Calculated properties

AgAlO2 in P6_3/mmc, (0001) in-plane biaxial strain of +1.5% by PBE0@PBE → computed E_gap 3.61 eV [measured: unstrained AgAlO2 (Pna21): band gap 2.83 eV]
sinoite (Si2N2O), at p = 10 GPa by DFT (PBEsol) → computed E_gap 5.45 eV
MoSSe in P-3m1 by GFN1-xTB (tight binding) (remark: doubtful: it relaxed to a cell whose proportions differ from the given one's by over 8%) → computed E_gap 0.98 eV [measured: MoSSe (P3m1): optical gap 1.78 eV (film, 1 layer, 0 K, photoluminescence of the neutral exciton)]
HgZnS2 in P3m1 by hybrid DFT (HSE06) → computed E_gap 0.91 eV
h-BN in P63/mmc by PBE+rVV10L → computed E_gap 3.53 eV [measured: band gap 6.4 eV (hexagonal, approximate)]
Ba3SrZr2Nb2O12 in I4mm by hybrid DFT (HSE06) → computed E_gap 0.00 eV
Cu2InGaO4 in P-3m1 by GW (G0W0 from PBE) → computed E_gap 1.63 eV
BP in F-43m, at the lattice parameters of BAs by PBE0@PBE → computed E_gap 2.78 eV [measured: unstrained BP (adamantine, F-43m): band gap 2.0 eV (300 K)]
GaN in R-3m by GLLB-SC → computed E_gap 1.59 eV [measured: GaN (wurtzite, P63mc): band gap 3.4 eV (optical)]
cubic SrHfO3 in Pm-3m by GW (G0W0 from PBE) → computed E_gap 5.54 eV [measured: band gap 6.1 eV (cubic perovskite)]
MgSnAs2 in R3m, under uniaxial strain of -4.5% in the [0001] direction by DFT (PBEsol) → computed E_gap 0.00 eV
GeSi3O8 in Cmmm, (001) in-plane biaxial strain of +3% by HSE06@PBE → computed E_gap 5.58 eV
BaYCu2O5 in P4/mmm, (001) in-plane biaxial strain of -0.75% by DFT (PBE) → computed E_gap 0.00 eV
MoRe2O9 in P4/mmm by DFT (PBE) → computed E_gap 0.00 eV
Cr3Si in Fm-3m, (110) in-plane biaxial strain of +2% by revPBE (remark: doubtful) → computed E_gap 0.00 eV [measured: unstrained Cr3Si (A15, Pm-3n): band gap 0 eV (metallic, no gap)]
WMoN2 in P3m1 by WC → computed E_gap 0.00 eV
Ge5Si11 in Pm, (010) in-plane biaxial strain of +2% by rSCAN → computed E_gap 0.29 eV
Sc3AlN4 in Pm, (010) in-plane biaxial strain of -3% by DFT (PBEsol) → computed E_gap 0.75 eV
ScGaN2 in P3m1 by GLLB-SC → computed E_gap 3.61 eV
BiSbAs2O8 in Pm, under uniaxial strain of +1% in the [001] direction by DFT (PBE) → computed E_gap 3.06 eV
PtPd2NiGe4 in Pm, +1% biaxial strain in the (001) plane by AM05 → computed E_gap 0.00 eV
PbSi3C2Ge2 in R3m by DFT (PBEsol) → computed E_gap 0.00 eV
TaWC2 in R-3m, -4.5% biaxial (10-10) strain at constant perpendicular cell length by DFT (PBE) → computed E_gap 0.00 eV
K2TaSbO6 in P4/mmm, under uniaxial strain of +2% in the [110] direction by HSE06@PBE → computed E_gap 2.26 eV